Calculations on Ta8NbV5 (Pm) (-3% uniaxial strain along [100]) with r2SCAN meta-GGA yield a volume per atom of 16 A^3/atom. Calculations on InNb₆Ti (Amm2) (P = 4.5 GPa) with SevenNet-0 (machine-learned potential) yield a volume per atom of 18 A^3/atom. With vdW-DF3-opt1, we obtain for Ga4NP3 (P3m1) a volume per atom of 18 A^3/atom. Calculations on Sb4As2SeS2 (P-1) (P-1 order) with PET-OMAD-S (machine-learned potential) yield a volume per atom of 26 A^3/atom. With GGA-PBEsol, we obtain for AgBaGaMg (R3m) (uniaxially strained by +3.6% along [0001]) a volume per atom of 28 A^3/atom. Calculations on Pt₆SiSr₂ (C2/m) (uniaxially strained by +3% along [100]) with MACE-MPA-0 (machine-learned potential) yield a volume per atom of 19 A^3/atom. Calculations on ordered Bi₂Te₁.₅S₁.₅ (Cm) with PET-OMAD-S+D3(BJ) (machine-learned potential) yield a volume per atom of 28 A^3/atom. With HSE06 hybrid DFT, we obtain for magnesium hexafluorozirconate (MgZrF₆) (P4/mmm) (+0.8% isotropic strain within the (001) plane) a volume per atom of 17 A^3/atom. With r2SCAN+D3(BJ), we obtain for C₁₈H₁₂F₄ (P1̄) (uniaxially strained by +1% along [010]) a volume per atom of 10 A^3/atom. As measured, unstrained C18H12F4 (P-1) has a volume of 10.41 Å³/atom (183 K, diffraction). Calculations on La2Rh3Ag (R-3m) with r2SCAN+D3(BJ)-ATM yield a volume per atom of 19 A^3/atom. With SOGGA11, we obtain for PbGe2SSe2 (Imm2) (remark: doubtful: it relaxed to a cell whose proportions differ from the given one's by over 8%) a volume per atom of 22 A^3/atom. Calculations on CCdFKO₃ (P6̄m2) (P = 3 GPa) with r2SCAN meta-GGA yield a volume per atom of 13 A^3/atom. Measurements on CCdFKO3 (P-6m2) at ambient pressure find a volume of 14.44 Å³/atom (293 K, diffraction). With GGA-PBEsol, we obtain for As₄CaGa₂Sr₂ (C2/m) (-3.6% isotropic strain within the (001) plane) a volume per atom of 23 A^3/atom. With r2SCAN meta-GGA, we obtain for In₂Pd₄SbSn (Pm) a volume per atom of 19 A^3/atom. Calculations on Cu₃K₂RbSb₂ (R3̄m) with r2SCAN meta-GGA yield a volume per atom of 29 A^3/atom. Calculations on C₂LaRu (P4₁) with r2SCAN meta-GGA yield a volume per atom of 15 A^3/atom. With PET-OMAD-S (machine-learned potential), we obtain for ordered Sn₀.₅Ge₀.₁₂₅Si₀.₃₇₅ (P3m1) (P = 1 GPa) a volume per atom of 27 A^3/atom. Calculations on CoNbSi (R3̄m) with r2SCAN meta-GGA yield a volume per atom of 15 A^3/atom. With GGA-PBEsol, we obtain for Co4Rh5Zn (P4/mmm) (+1% uniaxial strain along [100]) a volume per atom of 12 A^3/atom. Calculations on Co₃GaMn₅Nb₃ (P3m1) with GGA-PBEsol yield a volume per atom of 12 A^3/atom. Calculations on Co₂LiSbSe₄ (I4̄2m) with GGA-PBEsol yield a volume per atom of 22 A^3/atom. Calculations on Br₁₂OsS₂ (C2/m) with rVV10 yield a volume per atom of 31 A^3/atom. Calculations on HfPt₂Se₅Te (P3m1) (-0.75% isotropic strain within the (0001) plane) with rVV10 yield a volume per atom of 24 A^3/atom. With GGA-PBEsol, we obtain for GeOSe₂Sr (P2₁2₁2₁) a volume per atom of 24 A^3/atom.